DFT results

hexagonal HfTiN<sub>2</sub>(11-20) surface (P-6m2, #187), slab thickness = 6.0 Å
functional: LDA
average DOS within approximately ±0.2 eV of the Fermi level: 0.656 states/eV per atom

hexagonal TlGaSeTe (P6<sub>3</sub>mc, #186), two-dimensional structure, 2 monolayers
functional: PBE+D3+SOC
average DOS within approximately ±0.2 eV of the Fermi level: 0.111 states/eV per atom

orthorhombic NiFe (Cmmm, #65)
functional: PBE
average DOS within approximately ±0.2 eV of the Fermi level: 0.789 states/eV per atom
spin polarisation in the vicinity of the Fermi level: -60.77 %
maximum local spin moment: 2.694 Bohr magnetons
experimental value: NiFe (alloy, Fm-3m): ordered moment = 2.6 μB (for Fe, neutron diffuse scattering)

hexagonal Mn<sub>3</sub>Sn(0001) surface (P6<sub>3</sub>/mmc, #194), slab thickness = 8.6 Å
functional: LDA
average DOS within approximately ±0.2 eV of the Fermi level: 1.257 states/eV per atom
spin polarisation in the vicinity of the Fermi level: -7.85 %
maximum local spin moment: 2.931 Bohr magnetons

hexagonal AgAl (P-6m2, #187)
functional: MS2
average DOS within approximately ±0.2 eV of the Fermi level: 0.232 states/eV per atom
⟨v<sub>F</sub>⟩: 10.14 10⁵ m/s

Mo2Co (I4/mcm), (101) surface, 7.4 Å film
functional: PBE
average DOS within approximately ±0.2 eV of the Fermi level: 1.222 states/eV per atom

MgTiCu2 (P4/mmm), (110) surface, 4.4 Å film
functional: PBE
average DOS within approximately ±0.2 eV of the Fermi level: 0.811 states/eV per atom
maximum local spin moment: 0.001 Bohr magnetons

ditantalum pentoxide, (010)-oriented slab, approximately 13 Å thick, with S on the outermost O sites
functional: r2SCAN
average DOS within approximately ±0.2 eV of the Fermi level: 0.530 states/eV per atom

orthorhombic HfVB<sub>2</sub> (Pmn2<sub>1</sub>, #31)
functional: PBEsol
average DOS within approximately ±0.2 eV of the Fermi level: 0.414 states/eV per atom

tetragonal ZrCuSi<sub>2</sub> (P4/nmm, #129)
functional: WC
average DOS within approximately ±0.2 eV of the Fermi level: 0.400 states/eV per atom

C11b moly disilicide(100) surface, slab thickness = 6.4 Å
functional: LDA
average DOS within approximately ±0.2 eV of the Fermi level: 0.698 states/eV per atom

tetragonal LaFe<sub>2</sub>Si<sub>2</sub>(100) surface (I4/mmm, #139), slab thickness = 6.1 Å
functional: PBE
remark: doubtful
average DOS within approximately ±0.2 eV of the Fermi level: 1.435 states/eV per atom

hexagonal BaAu<sub>2</sub>(11-20) surface (P6/mmm, #191), slab thickness = 12.0 Å
functional: r2SCAN
remark: doubtful
average DOS within approximately ±0.2 eV of the Fermi level: 0.250 states/eV per atom

monoclinic Ni<sub>3</sub>Sn<sub>4</sub> (C2/m, #12)
functional: r2SCAN
average DOS within approximately ±0.2 eV of the Fermi level: 0.382 states/eV per atom

orthorhombic BaFe<sub>2</sub>S<sub>3</sub>(110) surface (Cmcm, #63), slab thickness = 13.6 Å
functional: PBE
remark: doubtful
average DOS within approximately ±0.2 eV of the Fermi level: 0.674 states/eV per atom

hexagonal HfLiGa(11-20) surface (P-6m2, #187), slab thickness = 11.0 Å
functional: PBE
average DOS within approximately ±0.2 eV of the Fermi level: 1.006 states/eV per atom